Calculated properties

compound, symmetry, system, functional, remark, work function [eV], expt.
orthorhombic HfTiSi4 (0 1 0), "Amm2, No. 38", film thickness 7.2 Å, PW91, -, 4.54, -
cubic Ta (0 0 1), "Im-3m, No. 229", film thickness 11.5 Å, DFT-r2SCAN, -, 3.85, "work function 4.15 eV (single crystal, (001) face)"
rhombohedral AlIr (11-20), "R-3m, No. 166", film thickness 5.6 Å, DFT-r2SCAN, -, 4.65, -
hexagonal MoRu3 (0001), "P63/mmc, No. 194", film thickness 6.4 Å, DFT (LDA), -, 5.20, -
TiSb2, -, "(101)-cut slab, thickness t ≈ 11 Å", DFT-r2SCAN, -, 4.39, -
WAlBi, I4mm, "(100) surface, 5.3 Å film", WC, -, 3.91, -
Ag2Al3, -, "(001)-cut slab, film thickness ~10 Å, plane indexed on the ordered lattice, Sn replacing the outermost Al atoms", DFT-r2SCAN, -, 4.28, -
tetragonal TiTa2N3 (0 0 1), "I4/mmm, No. 139", film thickness 19.5 Å, DFT-r2SCAN, -, 2.79, -
WMoTe4, Pmn21, "sheet, 1 layer", PBE+D3(BJ), -, 4.39, -
Janus PtSSe, "P3m1, No. 156", "two-dimensional crystal, 4 ML", DFT-PBEsol, doubtful, 5.56, -
Sr2FeO4, -, "(001)-cut slab, thickness ≈ 12 Å, indices referred to the ordered cell", DFT-PBEsol, -, 2.60, -
monoclinic Ga3AlN4 (0 1 0), "C2/m, No. 12", film thickness 4.5 Å, r²SCAN+D4, -, 4.70, "Al0.25Ga0.75N (alloy, P63mc): work function 2.9 eV (film, (000-1) face, Si-doped n-type, N-polarity, 20 nm strained on GaN, cleaned surface, UPS)"
rhombohedral C, "R-3m, No. 166", "two-dimensional crystal, 1-layer slab", r²SCAN+rVV10, doubtful, 4.28, "C (bilayer graphene, P63/mmc): work function 4.37 eV (few layers, film, 2 layers, 300 K, scanning Kelvin probe microscopy with gold-calibrated tip)"
monoclinic AgAl5 (1 0 0), "C2/m, No. 12", film thickness 14.1 Å, DFT-PBEsol, -, 4.07, -
monoclinic Fe2GeS2Se (0 1 0), "Pc, No. 7", film thickness 5.6 Å, DFT-PBEsol, doubtful, 4.45, -
HfSi, -, "(10-10) film, about 13 Å thick, with C for the outermost Si", DFT-PBE, -, 4.05, -
rock-salt ZrN, Fm-3m, "(110) surface, 9.6 Å film", DFT (LDA), -, 3.12, ZrN (Fm-3m): work function 3.9 eV
hexagonal AuAg3 (0001), "P63/mmc, No. 194", film thickness 4.8 Å, PW91, -, 4.69, -
monoclinic NbMoAs4 (1 0 0), "C2/m, No. 12", film thickness 8.4 Å, DFT-PBEsol, -, 4.79, -
rhombohedral PtHg2GaPb2 (11-20), "R-3m, No. 166", film thickness 7.1 Å, DFT-PBE, -, 4.01, -
L11 NiCu, R-3m, "(10-10) surface, 6.4 Å film", DFT (LDA), -, 5.11, -
hexagonal MoRu (11-20), "P-6m2, No. 187", film thickness 5.5 Å, DFT-PBE, -, 4.43, -
tetragonal Co2ZrSi2 (1 0 0), "I4/mmm, No. 139", film thickness 3.7 Å, optB86b-vdW, -, 4.76, -
Y2C, -, "(11-20)-cut slab, thickness t ≈ 7 Å", DFT (LDA), -, 2.94, -